Cs3Sc2AlSb3H3 (R3); DFT-LDA; mean atomic volume 29.3 A^3/atom
Zr₃Ga (#223); DFT-LDA; mean atomic volume 19.5 A^3/atom
TiNbRu₃Ga (#38); HISS; mean atomic volume 14.3 A^3/atom
ε-FeSi-type NiSi, uniaxial strain ∥ [111]: +1.2%; AM05; mean atomic volume 11.1 A^3/atom [experimental value: unstrained NiSi (Pnma): volume 12.15 Å³/atom (diffraction)]
permingeatite (Cu₃SbSe₄); PET-OMAD-S (machine-learned potential); mean atomic volume 22.1 A^3/atom [experimental value: volume 22.59 Å³/atom (diffraction)]
GaAl₄Sb₅ (#82); DFT-LDA; mean atomic volume 28.6 A^3/atom
PbSi₃CGe₃ (#25); HSE06 hybrid DFT; mean atomic volume 20.2 A^3/atom
Au₃AgZn₂ (#123); GGA-PBEsol; mean atomic volume 15.8 A^3/atom
AuCu₄ (#87); r2SCAN meta-GGA; mean atomic volume 12.7 A^3/atom
Ba₂SH₂ (#164), P = 3 GPa; SevenNet-0 (machine-learned potential); mean atomic volume 24.2 A^3/atom
Au₂SbAsS₄ (#1), under biaxial strain of -1% in the (010) plane; r2SCAN meta-GGA; mean atomic volume 26.1 A^3/atom
Ag10SiGe (Imm2); GGA-PBEsol; mean atomic volume 16.5 A^3/atom
Sc₂AgC (#166); MACE-MPA-0 (machine-learned potential); mean atomic volume 17.2 A^3/atom
YTaGe (P4/nmm); HSE06 hybrid DFT; mean atomic volume 21.1 A^3/atom
MoW₃N₈ (#187); optB86b-vdW; mean atomic volume 9.6 A^3/atom
rock-salt PbTe; SevenNet-0 (machine-learned potential); mean atomic volume 35.4 A^3/atom [experimental value: volume 29.18 Å³/atom (diffraction)]
Co2AlGe2 (P-3m1); vdW-DF2; mean atomic volume 14.9 A^3/atom
CuNi2Si (P4/mmm); MACE-MPA-0 (machine-learned potential); mean atomic volume 11.1 A^3/atom
Ca2Pd3Si (R-3m), +2% biaxial strain in the (11-20) plane; GGA-PBEsol; mean atomic volume 18.2 A^3/atom
tetragonal BaO₂ (#139); MACE-MPA-0 (machine-learned potential); mean atomic volume 17.4 A^3/atom [experimental value: volume 16.52 Å³/atom (diffraction)]
CaGa₂O₄ (#4); r2SCAN meta-GGA; mean atomic volume 13.5 A^3/atom [experimental value: CaGa2O4 (P21/c): volume 13.29 Å³/atom (diffraction)]
TiWN2 (P-6m2); r2SCAN+SOC; mean atomic volume 11.4 A^3/atom
RbBrF6 (R-3m); PET-OMat-S (machine-learned potential); mean atomic volume 17.9 A^3/atom
Pb₄SSe₂Te (#123), under biaxial strain of -0.5% in the (001) plane; PET-MAD-S 1.6 (machine-learned potential); mean atomic volume 30.1 A^3/atom